| Crystal | Symmetry | System | Method | Remark | Result | observed |
|---|---|---|---|---|---|---|
| HfSnPtS6 | P3m1 | neutral S vacancy (site 1 of 6), 36-atom cell | DFT (LDA) | - | calculated largest eigenvalue gap in the neighborhood of the Fermi level 0.286 eV; calculated ε(lowest unoccupied) − ε(highest occupied) 0.286 eV | - |
| Ba₂BiTaO₆ | R-3, rhombohedral | Pt(Bi) defect, site fraction 1/4 | hybrid DFT (HSE06) | - | calculated largest eigenvalue gap in the neighborhood of the Fermi level 0.626 eV; calculated ε(lowest unoccupied) − ε(highest occupied) 0.000 eV; net spin magnetic moment per cell 1 Bohr magnetons; largest atomic spin magnetic moment 0.778 Bohr magnetons | Ba2BiTaO6 (R-3): band gap 3.2 eV (film, 40 nm, optical absorption) |
| InGaTe₃ | P2₁/c, monoclinic | - | hybrid DFT (HSE06) | - | calculated largest eigenvalue gap in the neighborhood of the Fermi level 1.389 eV; calculated ε(lowest unoccupied) − ε(highest occupied) 1.389 eV | - |
| BaTeI | C2/m | neutral Ba vacancy, 30-atom cell | SCAN+rVV10 | - | calculated largest eigenvalue gap in the neighborhood of the Fermi level 1.312 eV; calculated ε(lowest unoccupied) − ε(highest occupied) 1.312 eV | - |
| K₃B₆O₁₀Cl | R3m, rhombohedral | - | r2SCAN+rVV10 | - | calculated largest eigenvalue gap in the neighborhood of the Fermi level 6.053 eV; calculated ε(lowest unoccupied) − ε(highest occupied) 6.053 eV | - |
| Ba₂LaTaO₆ | C2/m, monoclinic | - | hybrid DFT (HSE06) | - | calculated largest eigenvalue gap in the neighborhood of the Fermi level 5.110 eV; calculated ε(lowest unoccupied) − ε(highest occupied) 5.110 eV | - |
| ordered CdS₀.₆Se₀.₄ | Imm2, orthorhombic | neutral Va(Se) defect, supercell of 30 atoms | EV93 | - | calculated largest eigenvalue gap in the neighborhood of the Fermi level 1.806 eV; calculated ε(lowest unoccupied) − ε(highest occupied) 1.806 eV | - |
| W₂MoTe₆ | P-6m2, hexagonal | Nb(Mo) defect, site fraction 1/4 | DFT (r2SCAN) | - | calculated largest eigenvalue gap in the neighborhood of the Fermi level 0.849 eV; calculated ε(lowest unoccupied) − ε(highest occupied) 0.000 eV | - |
| MgCu₂SiSe₃Te | Cm, monoclinic | - | r2SCAN+D3(BJ)-ATM | - | calculated largest eigenvalue gap in the neighborhood of the Fermi level 1.179 eV; calculated ε(lowest unoccupied) − ε(highest occupied) 1.179 eV | - |
| H₂Cu₃O₂F₄ | P2₁/c, monoclinic | - | r2SCAN+D3(BJ) | not the ground state | calculated largest eigenvalue gap in the neighborhood of the Fermi level 1.109 eV; calculated ε(lowest unoccupied) − ε(highest occupied) 1.109 eV | - |
| BaAuSbTe₃ | P2₁/m, monoclinic | neutral Baᵢ defect, supercell of 24 atoms | PBEsol0 | - | calculated largest eigenvalue gap in the neighborhood of the Fermi level 0.552 eV; calculated ε(lowest unoccupied) − ε(highest occupied) 0.552 eV | - |
| KIO₂F₂ | Pca2₁, orthorhombic | - | hybrid DFT (HSE06) | - | calculated largest eigenvalue gap in the neighborhood of the Fermi level 5.988 eV; calculated ε(lowest unoccupied) − ε(highest occupied) 5.988 eV | - |
| orthorhombic SrSnO₃ | Pnma, orthorhombic | S(O) defect (5-fold site), with 4.17% sulfur | HSEsol | - | calculated largest eigenvalue gap in the neighborhood of the Fermi level 3.149 eV; calculated ε(lowest unoccupied) − ε(highest occupied) 3.149 eV | undoped SrSnO3 (Pnma): band gap 4.16 eV |
| K₃Ag₃As₂ | R-3m, rhombohedral | Ge(As) defect, site fraction 1/8 | PBEsol+D3(BJ) | doubtful: the moment doesn't fit the electron count, so bands are partly filled on this k-mesh | calculated largest eigenvalue gap in the neighborhood of the Fermi level 0.755 eV; calculated ε(lowest unoccupied) − ε(highest occupied) 0.000 eV | - |
| scheelite-type LuVO₄ | - | Bi(V) defect, site fraction 1/4 | hybrid DFT (HSE06) | - | calculated largest eigenvalue gap in the neighborhood of the Fermi level 3.734 eV; calculated ε(lowest unoccupied) − ε(highest occupied) 3.734 eV | undoped LuVO4 (I41/amd): band gap 3.76 eV (optical absorption) |
| SiO₂ | P1, triclinic | - | WC | - | calculated largest eigenvalue gap in the neighborhood of the Fermi level 5.804 eV; calculated ε(lowest unoccupied) − ε(highest occupied) 5.804 eV | SiO2 (phase not stated): band gap 8.6 eV |